Simulation summary

crystal; symmetry; system; functional; calculated band gap [eV]; measured
InN2Sc; Pmmn; -; GW (G0W0 from PBE); 2.62; -
tetragonal silver thiogallate(110) surface; -; 8.0 Å thick layer; LDA; 1.65; bulk AgGaS2 (I-42d): band gap = 2.73 eV (direct)
β-silicon nitride(0001) surface; -; 5.9 Å thick layer; PBE; 2.26; bulk Si3N4 (amorphous): band gap = 5.0 eV (stoichiometric)
GeSiW(100) surface; Ibam; 12.0 Å thick layer; PBEsol; 0.00; -
cubic cesium tin bromide; -; -; optB88-vdW; 0.57; -
S5Se3Sn4; Cm; atomically thin sheet, layer count 2; PBE+D3; 0.93; bulk SnS1.25Se0.75 (alloy, P-3m1): optical gap = 1.71 eV (300 K, piezoreflectance)
SnP; I4mm; (110) surface, 5.4 Å film; WC; 0.00; -
MoS8W3; Imm2; -; r2SCAN; 0.94; Mo0.25W0.75S2 (alloy, P63/mmc): optical gap = 1.9 eV (1 layer, reflectance contrast at room temperature)
3R-molybdenum diselenide; -; -; revTPSS; 0.72; MoSe2 (3-layer polytype, R3m): optical gap = 1.4 eV (nanostructure, 2 layers, 4 K, photoluminescence)
Ca; -; (110) film, about 14 Å thick, with Sr for the outermost Ca; PBEsol; 0.00; -
MgSbSe3; R-3; atomically thin sheet, layer count 2; HSE06; 1.74; -
Ca2IN(11-20) surface; R-3m; 5.6 Å thick layer; GLLB-SC; 3.09; -
S4SnTi(110) surface; Imma; 5.0 Å thick layer; HSE03; 1.38; -
ilmenite-type magnesium metastannate(0001) surface; R-3; 14.1 Å thick layer; PBE; 2.98; MgSnO3 (phase not stated): optical gap = 3.38 eV (film, direct allowed, spray-deposited from 1:1 Mg:Sn solution, annealed at 500 C, Tauc plot)
monoclinic copper(II) fluoride; P21/c; -; r2SCAN; 0.00; -
rock-salt SrSe; Fm-3m; -; GW (G0W0 from PBE); 3.39; band gap = 3.81 eV (NaCl type, single crystal, 2 K, indirect, X conduction band to Gamma valence band)